Computed values

formula	system	theory	volume [Å3/atom]	expt.
CaF2-type nickel disilicide	-	PET-OMAD-S (machine-learned potential)	13.1	volume 13.17 Å³/atom (diffraction)
A-lanthanum(III) oxide	under 2.5 GPa pressure	PET-MAD-S 1.6 (machine-learned potential)	15.9	La2O3 (Ia-3) at ambient pressure: volume 18.62 Å³/atom (diffraction)